1. Rb2SiBrI5 (space group I4mm): MACE-MPA-0 (machine-learned potential) (remark: without LO-TO splitting) ω_max(Γ) 270 cm-1
2. ordered BaZr0.5Ti0.5O3 (space group P4mm), biaxial ε_∥ = +3%, (001) plane: GW (G₀W₀@PBE) calculated minimum vertical band gap 3.907 eV
3. hcp Ag (space group P63/mmc): optB88-vdW near-Fermi-level density of states (DOS, window half-width ≈ 0.2 eV) 0.282 states/eV per atom, average electron speed at the Fermi level 13.58 10⁵ m/s
4. Mg5ZnO6 (space group Cmmm): MACE-MPA-0 (machine-learned potential) cell volume per atom 9.7 A^3/atom
5. SnSi5 (space group P3m1): PBEsol elastic stiffness coefficient c44 43.69 GPa, Poisson's ratio (Hill) 0.256, theoretical Vickers hardness (H_v, empirical model) 6.965 GPa, longitudinal wave speed c_L in a polycrystal 6.592 km/s, transverse wave speed c_T in a polycrystalline solid 3.777 km/s, θ_D^el 444.6 K
6. ordered Sn0.5Ge0.5 (space group C2/m), biaxial ε_∥ = +3%, (010) plane: PET-OMat-S (machine-learned potential) lowest optical phonon frequency at Γ (imaginary shown as negative) 45.39 cm-1
7. MgSn5O6 (space group Cm), 5 GPa: r²SCAN calculated minimum vertical band gap 0.929 eV
8. Si (space group C2/m): modified Tersoff (force field) shear modulus (VRH average) 33.48 GPa, Young's modulus (Voigt–Reuss–Hill average) 89.30 GPa, Poisson's ratio (Hill) 0.334, theoretical Vickers hardness (H_v, empirical model) 5.055 GPa, longitudinal wave speed c_L in a polycrystal 7.761 km/s, transverse wave speed c_T in a polycrystalline solid 3.877 km/s; vs measured: Si (Fd-3m): shear modulus 66.5 GPa, longitudinal speed of sound 9101 m/s, transverse speed of sound 5.34 km/s; Si (cubic, Fd-3m): Poisson's ratio 0.28; Si (diamond, Fd-3m): Knoop hardness 1150 kgf/mm² (300 K); Si (phase not stated): Young's modulus 160 GPa (polycrystal, microscale structure)
9. AuAlS2 (space group P63/mmc): PBE m_h* (harmonic average over directions) 0.640 mₑ, shear modulus (VRH average) 31.30 GPa, Young's modulus (Voigt–Reuss–Hill average) 82.82 GPa, elastic stiffness coefficient c11 105.5 GPa, elastic stiffness coefficient c12 35.25 GPa
10. Co2PtPd (space group P4mm): EAM (force field) cell volume per atom 13.0 A^3/atom
11. ordered Mg0.25Zn0.75O (space group Cc), biaxial ε_∥ = -2%, (001) plane: HSE06@PBE calculated minimum vertical band gap 3.156 eV; vs measured: Mg0.25Zn0.75O (alloy, wurtzite, P63mc): band gap 3.8 eV (film, 300 K, optical absorption)
12. ScInSiS (space group P3m1): RPBE calculated band gap 0.00 eV
13. diamond (C), ε_[110] = -1.5%, uniaxial: LDA E(ε) − E(0) 4.785 meV/atom, uniaxial stress σ (positive in tension) -18.82 GPa
14. TiO2 (space group P3221): Buckingham (force field) cell volume per atom 21.4 A^3/atom; vs measured: TiO2 (P42/mnm): volume 10.41 Å³/atom (diffraction)
15. DyNd4Ni6Pb11 (space group Cmmm): PBE a-axis length 15.39 Å, b 16.06 Å, cell length c 4.278 Å
16. GaAlNP (space group R3m), at 10 GPa: WC cell volume per atom 14.2 A^3/atom
17. ordered Mo0.5W0.5Te2, free-standing 2D crystal, biaxial in-plane strain ε = +0.75%: HSE06@PBE calculated minimum vertical band gap 1.663 eV
18. Al2B3N3P2 (space group Cm): r²SCAN a-axis length 9.783 Å, b 3.068 Å, cell length c 7.538 Å, mass density 3.131 g/cm³, average nearest-neighbour interatomic distance 1.714 Å, angle β between the conventional lattice vectors a and c 116.8 deg
19. K3TaNb2O9 (space group Amm2): r²SCAN formation energy per atom -2.87 eV per atom
20. Pb3Si3C4Ge2 (space group P3m1): LDA (remark: doubtful: it includes the strain energy of another functional's geometry) formation energy per atom 0.73 eV per atom
21. Cd4MnS5 (space group R3m), biaxial ε_∥ = -1%, (0001) plane: WC total magnetic moment per atom 0.50 μ_B/atom
22. Sr3SSe2 (space group P-6m2), fixed Ca3SSe2 cell: PBE calculated band gap 1.93 eV
23. HfNb3C2N2 (space group P-6m2), fixed TiNb3C2N2 cell: MACE-MPA-0 (machine-learned potential) shear modulus (VRH average) 158.6 GPa, Young's modulus (Voigt–Reuss–Hill average) 419.8 GPa, elastic stiffness coefficient c11 633.2 GPa, elastic stiffness coefficient c12 300.8 GPa, elastic stiffness coefficient c13 297.7 GPa, elastic stiffness coefficient c33 521.8 GPa
24. CsCuVN2 (space group P-4m2), fixed RbCuVN2 cell: r²SCAN (remark: doubtful) highest spin moment of any atom 1.040 μ_B